DFT results

Within PBEsol, SrZn2Al5 (010) (Immm, No. 71) (film 18.3 angstroms in thickness) is found to have an electron work function of 4.04 eV.

ordered HfSi0.5Ge0.5O4 (I-4m2, No. 119) was studied in HSE06, where its lattice parameter a equals 6.606 Å, its c-axis length equals 6.086 Å, its ρ equals 7.324 g cm⁻³, its mean nearest-neighbour (NN) spacing equals 1.750 Å and its average distance between Hf and its 8 nearest neighbours equals 2.186 Å.

Experiment gives undoped BaCu2GeS4 (P3121) a band gap of 2.49 eV (UV-vis diffuse reflectance). Within PBEsol, a substitutional O impurity at the S site (site 1 of 2) in BaCu2GeS4 (P3_121, No. 152) (1 out of 36) is found to have a computed largest spacing between adjacent energy levels near the Fermi level of 1.031 eV and a computed electronic gap between occupied and empty levels of 1.031 eV.

TeSePtS6 (Cm, No. 8) was studied in r²SCAN+D3(BJ), where its directionally averaged hole effective mass (harmonic mean) equals 0.747 m_e.

Cs3Rb2AuBi2 (R-3m, No. 166) was studied in HSE06, where its G_VRH equals 5.81 GPa, its modulus of elasticity (Hill average) equals 15.14 GPa, its elastic stiffness c11 equals 24.25 GPa, its elastic stiffness c12 equals 10.01 GPa, its elastic stiffness c13 equals 3.71 GPa and its elastic stiffness c33 equals 31.67 GPa.

LaAgMoWO8 (I-4, No. 82) was studied in PET-OMat-S (machine-learned potential), where its compression modulus equals 69 GPa.

Within HSE12, CuTiGe (001) (I4/mmm, No. 139) (film 13.0 angstroms in thickness) (remark: doubtful: it includes the strain energy of another functional's geometry) is found to have a surface energy γ of 1.65 J m⁻².

Within HISS, Nb4AgSnC2 (11-20) (P-6m2, No. 187) (film 7.9 angstroms in thickness) is found to have a computed electronic band gap of 0.00 eV.

La4RhIn (C2/c) was studied in HSE06, where its computed electronic band gap equals 0.00 eV.

A neutral vacancy on the N sublattice (site 2 of 6) in Sc4InAlN6 (Pmm2, No. 25) (calculated in a cell of 48 atoms) was studied in HSE06, where its computed largest spacing between adjacent energy levels near the Fermi level equals 0.930 eV and its computed electronic gap between occupied and empty levels equals 0.000 eV.

A neutral Cd vacancy (12-fold site) in YbCd2 (P63/mmc) (36-atom cell, Yb-rich) was studied in r2SCAN, where its energy of formation equals 0.58 eV.

Within r2SCAN, the (110) surface of HfMnIrRh (F-43m) (8.9 Å film) is found to have a computed electronic band gap of 0.00 eV.